formula & symmetry & system & functional & remark & result & experiment \\
\hline
Zr3PtS4Te4 & Pm & Cl substituting for S (site 1 of 4), 1 in 8 & rVV10 & - & D(E) averaged from about 0.4 eV below to about 0.4 eV above E$_{F}$ 0.273 states/eV per atom & - \\
stannite copper zinc tin selenide & - & Te-for-Se substitution, 1 in 20 & DFT-r2SCAN & doubtful: it includes the strain energy of another functional's geometry & ΔE$_{sub}$ 0.51 eV & - \\
hafnium(IV) sulfide (HfS$_{2}$) & - & two-dimensional crystal & DFT-PBEsol & - & unit-cell edge length a 3.597 Å; average distance from each atom to its closest neighbor 2.533 Å; out-of-plane distance between the outermost atoms 2.900 Å; average distance between S and its 3 nearest neighbours 2.533 Å & - \\
rutile-type ruthenium oxide & - & Al-for-Ru substitution, 1 in 8 & DFT-r2SCAN & - & D(E) averaged from about 0.4 eV below to about 0.4 eV above E$_{F}$ 0.590 states/eV per atom & - \\
SnHgSe2 & Cm & sheet, 1 layer & HSE06@PBE & - & ionization potential (IP) 5.96 eV & - \\
BiSbTe3 & C2/m & sheet, 2 layers & HSE06@PBE & - & calculated bandgap 0.72 eV & - \\
trigonal InGa$_{4}$AlN$_{6}$ & #156 & neutral Li interstitial, 36-atom cell & DFT-PBE & - & calculated width of the largest electronic gap close to E$_{F}$ 1.129 eV; calculated energy of the lowest unoccupied state relative to the highest occupied state 0.000 eV & - \\
tetragonal thallium indium telluride & - & - & PET-OMat-S (machine-learned potential) & - & average volume per atom 34.9 Å³ per atom & volume = 32.38 Å³/atom (diffraction) \\
Ti2SnN3Br & P4/mmm & neutral N vacancy (5-fold site), 28-atom cell & DFT-PBEsol & - & average nearest-neighbor outward relaxation at the defect site -0.025 Å; largest displacement magnitude among host-lattice atoms 0.763 Å & - \\
orthorhombic ordered PbZr$_{0.5}$Ti$_{0.5}$O$_{3}$ & #25 & - & PBEsol0 & - & calculated width of the largest electronic gap close to E$_{F}$ 4.045 eV; calculated energy of the lowest unoccupied state relative to the highest occupied state 4.045 eV & - \\
orthorhombic ordered NbAs$_{0.5}$P$_{0.5}$ & #44 & - & DFT-r2SCAN & doubtful: it includes the strain energy of another functional's geometry & E$_{f}$ -0.95 eV/atom & - \\
trigonal ordered Cd$_{0.5}$Zn$_{0.5}$Te(11$\bar{2}$0) & #156 & 4.4 Å film & DFT-r2SCAN & - & average distance from each atom to its closest neighbor 2.622 Å; geometric slab thickness excluding atomic radii 2.915 Å; separation of the closest pair of atoms 2.571 Å & - \\